DFT results

hexagonal CdS (11-20) on an orthorhombic RbO (001) substrate | r²SCAN+rVV10 with HSE06 band edges | barrier height for holes going from CdS to RbO -2.02 eV | barrier height for electrons going from RbO to CdS -3.32 eV
junction between GaAs0.6875Sb0.3125 and Al0.875Ga0.125As0.3125Sb0.6875, coherently strained to (001)-oriented GaAs0.6875Sb0.3125 | HSE06+SOC | barrier height for electrons going from GaAs0.6875Sb0.3125 to Al0.875Ga0.125As0.3125Sb0.6875 0.365 eV | barrier height for holes going from GaAs0.6875Sb0.3125 to Al0.875Ga0.125As0.3125Sb0.6875 -0.0118 eV | computed energy gap of GaAs0.6875Sb0.3125 0.819 eV | computed energy gap of Al0.875Ga0.125As0.3125Sb0.6875 1.17 eV
CaFe2O4-type calcium gallate | an estimate of the branch point (r²SCAN) | branch-point energy EBP above the valence-band edge 3.10 eV
Fm-3m HfN(100) on I23 Bi12SiO20(100) | r²SCAN+rVV10 with HSE06 band edges (remark: this method failed a lab check: a barrier's change between two metals on one substrate) | Schottky barrier height for electrons 0.317 eV | Schottky barrier height for holes 3.05 eV
monolayer MoS2 on Mg(10-10) | r²SCAN+rVV10 with HSE06 band edges (remark: this method failed a lab check: a barrier's change between two contacts, against spectra) | Schottky barrier height for electrons 0.363 eV | Schottky barrier height for holes 1.72 eV
Fm-3m Ag(111) on P42/nmc Zn3P2(101), fit 3 | r²SCAN+rVV10 with HSE06 band edges (remark: this method failed a lab check: a barrier's change between two metals on one substrate) | Schottky barrier height for electrons 0.585 eV | Schottky barrier height for holes 0.587 eV
Cmcm InVO4(010) on R-3m KPrO2(0001) | r²SCAN+rVV10 | work of interfacial separation 0.442 J m-2 | shortest interfacial contact distance 2.71 Å | dipole-induced potential shift at the interface 3.75 eV
monoclinic Sr3Si2As4 [No. 15] | r²SCAN+rVV10 | formation energy per atom -1.01 eV atom⁻¹
D019 Ti3Al (10-10) covered by body-centered cubic K (110), fit 2 | r²SCAN+rVV10 | work of interfacial separation 0.957 J m-2 | shortest interfacial contact distance 3.52 Å | contact potential -1.79 eV
MgZrO3 [R-3], (0001) surface | r2SCAN | surface energy σ 1.06 J m-2
Fm-3m GdSb(100) on P-3m1 SrMg2N2(0001), fit 3 | r²SCAN+rVV10 (remark: this method failed a lab check: work of separation) | work of interfacial separation 1.05 J m-2
junction between Ge and Si0.125Ge0.875, coherently strained to (110)-oriented Ge | HSE06+SOC | barrier height for electrons going from Ge to Si0.125Ge0.875 -0.0379 eV | barrier height for holes going from Ge to Si0.125Ge0.875 0.0822 eV | computed energy gap of Ge 0.716 eV | computed energy gap of Si0.125Ge0.875 0.761 eV
In0.1875Al0.8125N/Al0.0625Ga0.9375N on GaN(0001) | HSE06+SOC (remark: this method failed a lab check: barrier for holes) | barrier height for holes going from In0.1875Al0.8125N to Al0.0625Ga0.9375N -0.0883 eV
P63/mmc YCuO2(11-20) on Pm-3m BaZrO3(100), fit 2 | r²SCAN+rVV10 | work of interfacial separation 1.64 J m-2 | shortest interfacial contact distance 2.36 Å | dipole-induced potential shift at the interface -0.157 eV
tetragonal SnO2 (100) covered by orthorhombic PrScO3 (001) | r²SCAN+rVV10 | work of interfacial separation 2.58 J m-2 | shortest interfacial contact distance 1.99 Å | dipole-induced potential shift at the interface -2.83 eV
monoclinic ordered BeSnSb0.5P1.5 [No. 5] | an estimate of the branch point (r²SCAN) | branch-point energy EBP above the valence-band edge -0.18 eV
cubic TiN (100)/chalcopyrite AgInTe2 (001) stack | r²SCAN+rVV10 with HSE06 band edges (remark: this method failed a lab check: a barrier's change between two metals on one substrate) | Schottky barrier height for electrons 0.801 eV | Schottky barrier height for holes -0.00403 eV
Cmc21 Ge2ON2(010) on C2/c ZnSiO3(100) | r²SCAN+rVV10 | work of interfacial separation 2.22 J m-2 | shortest interfacial contact distance 1.76 Å | dipole-induced potential shift at the interface 0.156 eV
NaCl-type TbN (100) covered by rhombohedral Ni3S2 (10-11) | r²SCAN+rVV10 | shortest interfacial contact distance 1.92 Å | dipole-induced potential shift at the interface 1.38 eV
tetragonal Zr3GeO8 [No. 121] | r2SCAN | volume per atom 11.0 Å3/atom; vs experimental value: volume = 10.91 Å³/atom (diffraction)
tetragonal RbAgO (101) covered by monoclinic Nb2O5 (100) | r²SCAN+rVV10 | work of interfacial separation 0.816 J m-2 | shortest interfacial contact distance 1.92 Å | dipole-induced potential shift at the interface 2.91 eV
Pm-3m TaIr3(111) on R3m MoS2(0001) | r²SCAN+rVV10 (remark: this method failed a lab check: work of separation) | work of interfacial separation 1.54 J m-2
C49-TiSi2/AlSb (001) interface | r2SCAN | interfacial energy per unit area (γ_int) 1.15 J m-2
tetragonal BaHI (001) covered by fcc Cu (100) | r²SCAN+rVV10 (remark: this method failed a lab check: work of separation) | work of interfacial separation 0.514 J m-2